DFT results

In3ClBr2 [P-6m2] by DFT-PBEsol => average volume per atom 32.5 Å³/atom
bct Sn [I4/mmm], starting from the I4/mmm structure by MACE-MPA-0 (machine-learned potential) => average volume per atom 27.4 Å³/atom [experiment: volume 29.51 Å³/atom (diffraction)]
ordered Sn0.5Si0.5C4 [Cm] by DFT-PBE => average volume per atom 8.4 Å³/atom
ZrCuAl4 [Cmme] by PET-MAD-S 1.6 (machine-learned potential) => average volume per atom 17.2 Å³/atom
MgGeAs2 [Pna2_1] by DFT-PBEsol => average volume per atom 24.8 Å³/atom
hexagonal ReB2, at 4 GPa by DFT (LDA) => average volume per atom 8.7 Å³/atom [experiment: ReB2 (P63/mmc) at ambient pressure: volume 9.08 Å³/atom (diffraction)]
Ba2LaSbO6 [R-3], (0001) plane strained biaxially by -1% by PET-OMat-S (machine-learned potential) => average volume per atom 16.5 Å³/atom
ScInCS [P3m1] by r²SCAN+rVV10 => average volume per atom 20.5 Å³/atom
RbNaH2 [P4/mmm] by DFT-PBE => average volume per atom 21.8 Å³/atom
ordered W0.5Mo0.5S2 [P-6m2], (0001) plane strained biaxially by +2% by PBE+D3(BJ) => average volume per atom 17.9 Å³/atom
Fe5Ni [R-3m], (11-20) plane strained biaxially by +0.8% by DFT-PBE => average volume per atom 13.8 Å³/atom
SnSi2 [P3m1] by GFN1-xTB (tight binding) => average volume per atom 25.3 Å³/atom
Sn5Si7 [P3m1], (10-10) plane strained biaxially by -0.8% by DFT (LDA) => average volume per atom 24.5 Å³/atom
ordered Ga0.25Sc0.75N [C2/m] by DFT-PBEsol => average volume per atom 10.8 Å³/atom
FePtPdNi [Pmmm], (010) plane strained biaxially by -4.5% by SevenNet-l3i5 (machine-learned potential) => average volume per atom 13.3 Å³/atom
In2Ga2AlSb5 [R3m] by DFT-PBEsol => average volume per atom 31.2 Å³/atom
CoCu [R-3m], +0.75% uniaxial strain along [11-20] by DFT-PBE => average volume per atom 11.5 Å³/atom
Nb2S3Te [Imm2] by PBE+D3(BJ) => average volume per atom 20.6 Å³/atom
ordered Ta0.5Nb0.5N [Cm] by PET-OMAD-S (machine-learned potential) => average volume per atom 10.7 Å³/atom
CaF2 [P4/mmm] by PET-MAD-S 1.6+D3(BJ) (machine-learned potential) => average volume per atom 13.4 Å³/atom [experiment: CaF2 (Fm-3m): volume 13.59 Å³/atom (diffraction)]
ordered Mg0.75Zn0.25S [C2/m], (010) plane strained biaxially by +2.4% by DFT-PBEsol => average volume per atom 17.6 Å³/atom
HfSiO4 [Cmmm] by PBEsol+U => average volume per atom 10.1 Å³/atom [experiment: HfSiO4 (I41/amd): volume 10.73 Å³/atom (diffraction)]
Ga2AlSb3 [P3m1] by MACE-MPA-0+D3(BJ) (machine-learned potential) => average volume per atom 28.8 Å³/atom
Ga2AlP3 [P3m1], (0001) plane strained biaxially by +2.4% by PBE+D4 => average volume per atom 20.9 Å³/atom